| Compound | Space group | Case | Method | Remark | Volume per atom [Å3/atom] | measured |
|---|---|---|---|---|---|---|
| PdSe0.5S0.5 | P42/m | random alloy | r²SCAN | - | 19 | - |
| CuGa(S1−xSex)2 (x = 0.75) | I-42d | randomly substituted solid solution | r²SCAN | - | 21 | - |
| Ti1−xZrx (x = 0.25) | P6_3/mmc | randomly substituted solid solution | r²SCAN | - | 19 | - |
| Tl2SnIBrCl2 | I4mm | - | r2SCAN+rVV10 | - | 36 | - |
| Ti1.5Al0.5O3 | P-1 | random alloy | r2SCAN+U | - | 10 | - |
| (NixRh1−x)2Si (x = 0.25) | Pnma | randomly substituted solid solution | r²SCAN | - | 13 | - |
| LaTi2O5 | Pmmn | - | r²SCAN | - | 13 | - |
| ScTeSe4 | C2/m | - | r2SCAN+rVV10 | - | 26 | - |
| La3Sn | Pm-3m | - | r²SCAN | - | 32 | volume = 33.65 Å³/atom (diffraction) |
| Nb2IrS6 | C2/m | - | r2SCAN+rVV10 | - | 19 | - |
| Cu2Hg0.5Mn0.5SiS4 | Pmn21 | random alloy | r²SCAN | - | 19 | - |
| SrHfxZr1−xO3 (x = 0.625) | I4/mcm | randomly substituted solid solution | r²SCAN | The cell didn't keep the structure that is given, since the atoms of one kind of site moved 0.35 Å together, so its values are those of a distorted form | 14 | - |